First-principles data

| compound | space group | case | functional | remark | result | experiment |
|---|---|---|---|---|---|---|
| ScPt6Zn | P4/mmm | - | DFT-PBEsol | - | frequency of the lowest Γ-point optical mode (negative values denote imaginary frequencies) 83.32 cm^-1 | - |
| Ge$_2$Sb$_4$SeTe$_7$ | No. 6 | +3.38% shear deformation between [010] and [001] | hybrid DFT (HSE06) | - | calculated smallest valence-to-conduction band gap at the same k-point 0.389 eV | - |
| TaFeNi$_2$ | No. 123 | - | PET-OMat-S (machine-learned potential) | - | frequency of the lowest Γ-point optical mode (negative values denote imaginary frequencies) 152.4 cm^-1 | - |
| CuIn$_3$ | No. 156 | - | DFT (r2SCAN) | - | unit-cell parameter a 3.331 Å; unit cell dimension c 27.82 Å; theoretical density 7.602 g/cm³; mean nearest-neighbour distance 2.916 Å; shortest Cu nearest-neighbor distance 2.719 Å | - |
| Zr$_6$PdSe$_2$ | No. 189 | - | DFT (LDA) | doubtful: it includes the strain energy of another functional's geometry | formation energy -0.80 eV per atom | - |
| HgZnSeTe | No. 31 | [100] axis strained uniaxially by -1% | PET-OMAD-S (machine-learned potential) | - | volume 27.8 A^3/atom | - |
| TaO2 | I41/a | +3% shear strain between [110] and [001] | DFT-PBEsol | - | frequency of the lowest Γ-point optical mode (negative values denote imaginary frequencies) 47.75 cm^-1 | - |
| Ag$_3$PS$_4$ | No. 121 | (001) plane strained biaxially by -3%, remaining dimensions unchanged | GW (G₀W₀@HSE06) | - | calculated smallest valence-to-conduction band gap at the same k-point 2.828 eV | unstrained Ag3PS4 (Pmn21): band gap 2.43 eV (powder, diffuse reflectance) |
| TiPt$_3$ | No. 59 | - | DFT (LDA) | - | density of states N(E) averaged over approximately E$_F$ ± 0.2 eV 0.444 states/eV per atom | - |
| Te$_2$O$_3$F$_2$ | No. 2 | - | r²SCANh | - | onset of the high-absorption region (α ≥ 10/μm) 4.866 eV; reflectivity R(λ = 589 nm) 11.90 %; index of refraction at 589 nm 2.053; optical constant k at λ = 589 nm 0.000; index of refraction at 193 nm 2.134; optical constant k at λ = 193 nm 1.122 | - |
| Ti$_5$Cr | No. 65 | - | DFT (r2SCAN) | - | unit-cell parameter a 4.528 Å; b 13.94 Å; unit cell dimension c 3.082 Å; theoretical density 4.975 g/cm³; mean nearest-neighbour distance 2.619 Å | - |
| C$_{20}$H$_{17}$ClN$_2$O$_4$ | No. 1 | - | MGGAC | doubtful | hole eff. mass (directional harmonic avg.) 7.469 m_0 | - |
| AgTiSnS$_4$ | No. 74 | - | DFT (r2SCAN) | - | volume 21.3 A^3/atom | - |
| Na2Sc2As2O | I4/mmm | - | DFT (LDA) | - | density of states N(E) averaged over approximately E$_F$ ± 0.2 eV 0.123 states/eV per atom | - |
| In$_3$Se$_2$ | No. 166 | - | SevenNet-0 (machine-learned potential) | - | formation energy -0.40 eV per atom | - |
| NbPtCu$_4$ | No. 216 | - | PET-MAD-S 1.6 (machine-learned potential) | - | speed of sound (longitudinal, polycrystalline) 5.179 km s⁻¹; shear sound speed (polycrystalline) 2.711 km s⁻¹; Θ$_D$ (elastic) 385.6 K | - |